DFT results

We ran r²SCAN+D3(BJ) on C3H6Cl6Si3 (space group P-1) (at 1 GPa) and found that its lowest optical phonon at the zone centre (negative if imaginary) is 48.15 cm⁻¹.

We ran PET-MAD-S 1.6+D3(BJ) (machine-learned potential) on AlSeF (space group P$\bar{1}$) and found that its shear modulus (Hill average) is 17.77 GPa, its Young's modulus (Hill average) is 44.51 GPa and its Poisson's ratio (Hill average) is 0.253.

We ran PET-MAD-S 1.6+D3(BJ) (machine-learned potential) on HfZr$_2$S$_3$Se$_3$ (space group R3) (ε_[11$\bar{2}$0] = -0.5%, uniaxial) and found that its volume is 24 Å³ per atom.

When CrTiNbN3 (space group P3m1) (+1.5% biaxial strain in the (10-10) plane) is calculated with DFT (PBEsol), the density of states within about 0.2 eV of the Fermi level is 0.410 states/eV per atom, the spin polarisation near the Fermi level is -6.19 %, the largest spin moment on one atom is 2.012 μB, the energy relative to the unstrained cell is 6.637 meV/atom and the mean in-plane stress, positive in tension is 7.621 GPa.

We ran DFT-LDA on C$_4$O$_6$ (space group P2$_1$/c) and found that its calculated smallest direct gap is 3.754 eV.

When hexagonal Ti$_3$Sn is calculated with PBEsol+DMFT, the largest lasting moment of a d shell in the paramagnet is 0.240 μB, the largest instantaneous moment of a d shell is 1.689 μB and the mass enhancement of the quasiparticles is 1.285.

We ran DFT (PBEsol) on Sn$_4$Si$_2$TeSe (space group P$\bar{6}$m2) and found that its energy of formation is 0.0 eV per atom.

When Nb3Cr2 (space group I4/mmm) is calculated with DFT (PBEsol), the energy of formation is 0.1 eV per atom.

When Na2FeGeS4 (space group C2) (spins parallel) is calculated with r2SCAN meta-GGA, the calculated band gap is 0.6 eV.

When YScO$_4$ (space group Cm) (biaxially strained by +0.5% in the (001) plane) is calculated with SevenNet-0 (machine-learned potential), the energy relative to the unstrained cell is 0.374 meV/atom and the mean in-plane stress, positive in tension is 0.986 GPa.

When MgCdTe2 (space group Amm2) (+3% uniaxial strain along [010]) is calculated with HSE06 hybrid DFT, the calculated smallest direct gap is 2.088 eV, the median energy of the optical transitions is 5.549 eV, the energy relative to the unstrained cell is 2.145 meV/atom and the uniaxial stress, positive in tension is 0.690 GPa.

When a sheet of PbI2 (-1% biaxial strain in its plane) is calculated with r2SCAN meta-GGA, the hole mass (harmonic mean over directions) is 1.202 m_e, the energy relative to the unstrained cell is 0.829 meV/atom and the mean in-plane stress, positive in tension is -0.207 N/m.

When paramelaconite (Cu$_4$O$_3$) (biaxially strained by -1.6% in the (110) plane) is calculated with r2SCAN meta-GGA, the largest spin moment on one atom is 0.623 μB, the energy relative to the unstrained cell is 2.138 meV/atom and the mean in-plane stress, positive in tension is -1.773 GPa. Measurements on unstrained Cu4O3 (I41/amd) find an ordered moment of 0.46 μB (single crystal, for Cu, single-crystal neutron diffraction).

When Pd$_7$PbP$_2$ (space group I4/mmm) (biaxially strained by +1.2% in the (001) plane) is calculated with DFT (PBEsol), the volume is 16 Å³ per atom.

We ran r2SCAN meta-GGA on Cs$_2$LuScSe$_4$ (space group R$\bar{3}$m) and found that its elastic constant C13 is 22.82 GPa, its elastic constant C33 is 86.11 GPa, its elastic constant C44 is 25.19 GPa, its Poisson's ratio (Hill average) is 0.243, its longitudinal speed of sound in a polycrystal is 3.688 km/s and its transverse speed of sound in a polycrystal is 2.148 km/s.

We ran HSE06 hybrid DFT on ScFeC2 (space group Amm2) and found that its density of states within about 0.2 eV of the Fermi level is 0.265 states/eV per atom, its spin polarisation near the Fermi level is -48.53 % and its largest spin moment on one atom is 1.950 μB.

We ran PBE0 on HgZnSSe (space group R3m) and found that its calculated band gap is 1.4 eV.

When MnFeSn (space group Pnma) is calculated with DFT (PBEsol), the volume is 14 Å³ per atom.

We ran DFT (PBEsol) on Mn$_2$Pt$_2$Ni$_3$ (space group Cmmm) and found that its energy of formation is 0.0 eV per atom.

When cubic Ag$_3$PO$_4$ (ε_[001] = -1.6%, uniaxial) is calculated with HSE06 hybrid DFT, the calculated smallest direct gap is 1.913 eV, the median energy of the optical transitions is 10.63 eV, the energy relative to the unstrained cell is 0.715 meV/atom and the uniaxial stress, positive in tension is -0.970 GPa.

We ran WC on BaPtSi$_3$ (space group I4mm) (biaxially strained by -1.5% in the (001) plane) and found that its calculated band gap is 0.0 eV. Experimentally, unstrained BaPtSi3 (BaNiSn3 type, I4mm) has a band gap of 0 eV (a metal, no gap).

We ran r²SCAN+D4 on BaMgIn$_3$ (space group I$\bar{4}$m2) and found that its calculated band gap is 0.0 eV.

When C15 UAl$_2$ is calculated with DFT (PBEsol), the volume is 18 Å³ per atom.

We ran HSE06+D3(BJ) on NbS$_2$ (space group P6$_3$/mmc) (ε_[11$\bar{2}$0] = -3%, uniaxial) and found that its volume is 17 Å³ per atom.

When Ni$_5$Si (space group Cmmm) is calculated with PET-OMat-S (machine-learned potential), the volume is 11 Å³ per atom.

We ran HSE06 hybrid DFT on Mg$_2$Pt$_{10}$As$_3$P (space group C2) (in the Mg$_2$Ni$_{10}$As$_3$P lattice) and found that its calculated band gap is 0.0 eV.

We ran HSE06+D3 on GeCl$_3$ (space group R$\bar{3}$) (pressure: 3 GPa) and found that its onset of strong absorption (10 per μm) is 5.054 eV, its reflectance at 589 nm is 8.936 %, its refractive index at 589 nm is 1.853, its extinction coefficient at 589 nm is 0.000, its refractive index at 193 nm is 2.401 and its extinction coefficient at 193 nm is 0.181.

When C$_4$Cl$_3$CoO$_4$Si (space group R3) (uniaxial strain ∥ [11$\bar{2}$0]: +1.5%, transverse dimensions constant) is calculated with DD-PBE0, the calculated band gap is 7.5 eV.

When CsBe$_4$As$_3$ (space group P4/mmm) (ε_[001] = +3%, uniaxial) is calculated with PBEsol+D3 (remark: doubtful: the gap is so narrow that the bands may be inverted), the hole mass (harmonic mean over directions) is 0.243 m_e.

We ran HSE06 hybrid DFT on RuCu$_3$Al$_4$ (space group P4/mmm) (remark: without LO-TO splitting) and found that its top optical phonon is 334 cm⁻¹.

We ran r2SCAN meta-GGA on Mg$_2$PbZnTe$_4$ (space group Pm) and found that its mean electron mass is 0.41 electron masses.

When Nb$_{10}$Mo (space group C2/m) (pressure: 8 GPa) is calculated with r²SCAN+SOC, the density of states within about 0.4 eV of the Fermi level is 1.203 states/eV per atom.